Simulation summary

monoclinic Li2PbSnS2Se2 (space group P2), -0.75% equibiaxial strain in (001) by PBEsol → calculated smallest direct gap 1.774 eV
tetragonal Sc4AsO4 (space group I4/m) by MS1 (remark: doubtful: it includes the strain energy of another functional's geometry) → formation energy -2.87 eV/atom
Ir5Au (space group P4/mmm) by PBEsol (remark: without LO-TO splitting) → highest zone-center phonon frequency 203 cm-1
trigonal Ca2YO3 (space group P-3m1) by r2SCAN → volume 13.7 Å³/atom
trigonal Nb4Ga2GeC (space group P-3m1) by PBEsol → density of states within about 0.2 eV of the Fermi level 0.523 states/eV per atom
monoclinic Mg2Ta2O7 (space group C2/m) by r2SCAN → formation energy -3.07 eV/atom
antiperovskite Sc3InN by PBEsol (remark: doubtful: two programs disagree under PBEsol) → extinction coefficient at 589 nm 2.825
triclinic C6H6Cl2N2O (space group P-1) by rVV10 → formation energy -0.27 eV/atom
monoclinic Co3CuSe4S4 (space group C2/m) by r2SCAN → lattice constant a 9.787 Å, lattice constant b 6.923 Å, lattice constant c 7.700 Å, density 5.530 g/cm³, mean distance to the nearest neighbour 2.278 Å, β of the conventional cell 128.0 °
cubic Ir7In (space group Fm-3m) by SevenNet-0 (machine-learned potential) → lowest optical phonon at the zone centre (negative if imaginary) 61.44 cm⁻¹
cubic LiMn3C (space group Pm-3m) by PBEsol → formation energy 0.13 eV/atom
trigonal InGa4AlN6 (space group P3), uniaxial strain ∥ [0001]: -0.5% by GFN1-xTB (tight binding) → energy relative to the unstrained cell 0.170 meV/atom, uniaxial stress, positive in tension -0.803 GPa
triclinic C28H26N4S4 (space group P-1) by rVV10 (remark: doubtful: the cell isn't fully relaxed) → lowest optical phonon at the zone centre (negative if imaginary) 34.79 cm⁻¹
tetragonal CO2 (carbon dioxide) (space group P42/mnm), initial space group P42/mnm by TASK → calculated band gap 9.38 eV
PuI3 (plutonium triiodide), free-standing 2D crystal by PBEsol (remark: doubtful) → density of states within about 0.2 eV of the Fermi level 2.151 states/eV per atom, spin polarisation near the Fermi level 100 %
Al3B2P5 (space group I-4m2) by PET-MAD-S 1.6 (machine-learned potential) → volume 16.7 Å³/atom
orthorhombic TaW2Sn (space group Ama2) by AM05 → density of states within about 0.2 eV of the Fermi level 0.459 states/eV per atom
CsCl-type AgLa by r2SCAN (remark: doubtful: the average over energy may be far from the value at the Fermi level itself, and can even change the other way) → density of states within about 0.2 eV of the Fermi level 0.839 states/eV per atom
hexagonal MnAl2Ge (space group P63/mmc) by r2SCAN → density of states within about 0.2 eV of the Fermi level 0.455 states/eV per atom
YCo2In (space group Pmma) by PBEsol → volume 17.2 Å³/atom
tetragonal Rb2CuAuC4 (space group P4/mmm) by PBEsol → bulk modulus 35 GPa
rhombohedral Pt2Au3 (space group R-3m) by EAM (force field) → volume 17.4 Å³/atom
orthorhombic Hf2FeIr3 (space group Cmmm), uniaxial strain ∥ [001]: +1.5% by PBEsol → net magnetic moment 0.32 μB/atom
TaFe4Au (space group F-43m) by WC → net magnetic moment 1.02 μB/atom
orthorhombic ordered Sc0.5Al0.5N (space group Pca21) by LDA → volume 11.3 Å³/atom
Na2Cr2O7 (space group C2/m) by SevenNet-0 (machine-learned potential) (remark: without LO-TO splitting) → highest zone-center phonon frequency 958 cm-1
tetragonal ordered In0.25Al0.75P (space group P-4m2) by r2SCAN → volume 21.7 Å³/atom
monoclinic K4HClBr2 (space group P2/m) by PBEsol → lowest optical phonon at the zone centre (negative if imaginary) 45.16 cm⁻¹, mean electronic relative permittivity 2.615, long-wavelength refractive index (mean over directions) 1.617
paramelaconite (Cu4O3), uniaxial strain ∥ [100]: -1.5% by HSE06 (remark: doubtful) → calculated band gap 1.85 eV; vs experimental value: Cu4O3 (I41/amd): band gap 1.5 eV (film, optical absorption)
tetragonal Cs2SnBr4I2 (space group I4/mmm) by BLYP (remark: doubtful) → hole mass (harmonic mean over directions) 1.377 m_e
tetragonal ScRh2CoB (space group P4/mmm) by LDA → density of states within about 0.2 eV of the Fermi level 0.659 states/eV per atom, spin polarisation near the Fermi level -19.37 %, largest spin moment on one atom 0.591 μB
Ba7Y3S2 (space group Cmmm) by PBEsol (remark: without LO-TO splitting) → highest zone-center phonon frequency 207 cm-1